Simulation summary

At the r2SCAN+rVV10 level, CuSe [P4/nmm] (remark: without LO-TO splitting) shows a top optical phonon of 237 cm-1. As measured, CuSe (hexagonal CuSe, P63/mmc) has a highest zone-centre phonon of 262 cm⁻¹ (powder, micro-Raman spectroscopy).

According to DFT-PBEsol, InAl<sub>2</sub>As<sub>3</sub> [Imm2] (on the lattice of InAl2P3) (remark: without LO-TO splitting) has a top optical phonon of 408 cm-1.

According to DFT-PBE, body-centered tetragonal ZnO (remark: without LO-TO splitting) has a top optical phonon of 550 cm-1. In the lab, ZnO (P63mc) shows a highest zone-centre phonon of 551.7 cm⁻¹ (single crystal, 10 K, inelastic neutron scattering).

At the PET-OMat-S (machine-learned potential) level, PdCu<sub>2</sub>AuSn<sub>2</sub> [I4mm] (remark: without LO-TO splitting) shows a top optical phonon of 182 cm-1.

According to DFT (LDA), SiO<sub>2</sub> [P3<sub>1</sub>21] (+1.2% biaxial strain in the (0001) plane) (remark: without LO-TO splitting) has a top optical phonon of 1148 cm-1. As measured, unstrained SiO2 (P3221) has a highest zone-centre phonon of 1157 cm⁻¹ (1.5 K, infrared reflectivity fit).

According to GFN1-xTB (tight binding), ZrSi7C8 [P3m1] (remark: without LO-TO splitting) has a top optical phonon of 834 cm-1.

At the PET-OMat-S (machine-learned potential) level, Zr<sub>2</sub>AgCuSi<sub>4</sub> [P-4m2] (remark: without LO-TO splitting) shows a top optical phonon of 338 cm-1.

At the DFT-r2SCAN level, a 2D sheet of WMoTe<sub>4</sub> (+0.8% biaxial strain in its plane) (remark: without LO-TO splitting) shows a top optical phonon of 282 cm-1.

According to PET-MAD-S 1.6 (machine-learned potential), YScInN<sub>3</sub> [P3m1] (remark: without LO-TO splitting) has a top optical phonon of 611 cm-1.

At the SevenNet-l3i5 (machine-learned potential) level, Sn<sub>3</sub>Ge<sub>3</sub>N<sub>8</sub> [P-6] (remark: without LO-TO splitting) shows a top optical phonon of 798 cm-1.

According to DFT (LDA), TaNbC2 [P-6m2] (-0.8% biaxial strain in the (0001) plane) (remark: without LO-TO splitting) has a top optical phonon of 715 cm-1.

At the DFT (LDA) level, LaScO3 [P3m1] (remark: without LO-TO splitting) shows a top optical phonon of 600 cm-1.

At the PBE+D3 level, hcp Au (+1.6% biaxial strain in the (11-20) plane, other dimensions held) (remark: without LO-TO splitting) shows a top optical phonon of 132 cm-1.

At the PET-MAD-S 1.6 (machine-learned potential) level, TaNb<sub>3</sub>N<sub>4</sub> [P-6m2] (remark: without LO-TO splitting) shows a top optical phonon of 668 cm-1.

At the DFT (LDA) level, B<sub>2</sub>NP [P-6m2] (remark: without LO-TO splitting) shows a top optical phonon of 1378 cm-1.

At the PET-OMAD-S (machine-learned potential) level, Ga2AlAs2Sb [Imm2] (-1.5% uniaxial strain along [100]) (remark: without LO-TO splitting) shows a top optical phonon of 354 cm-1.